| Formula | Symmetry | Method | Mean atomic volume [Å³/atom] | measured |
|---|---|---|---|---|
| NbBeB | I41md | DFT (r2SCAN) | 10.1 | - |
| Tc2RuSi2 | I4mm | DFT (r2SCAN) | 12.9 | - |
| K2InBr3 | I4/mmm | vdW-DF-cx | 35.5 | - |
| KIn(SeO4)2 | R-3 | DFT (r2SCAN) | 15.0 | - |
| K3Ag3As2 | R-3m | DFT (r2SCAN) | 27.6 | volume = 27.64 Å³/atom (diffraction) |
| LiAuSb | F-43m | DFT (PBEsol) | 20.7 | - |
| NaAl5Ge | P4/nmm | r2SCAN+rVV10 | 17.9 | - |
| BaPb2P2 | R3m | DFT (r2SCAN) | 31.1 | - |
| ZnGa2O4 spinel | - | hybrid DFT (HSE06) | 10.3 | - |
| Pr3Ga5O12 | Ia-3d | DFT (PBEsol) | 12.4 | - |
| Ca3PbF4 | P4/mmm | r2SCAN+rVV10 | 17.6 | - |
| Ti2NbAu | P42/mmc | DFT (LDA) | 16.1 | - |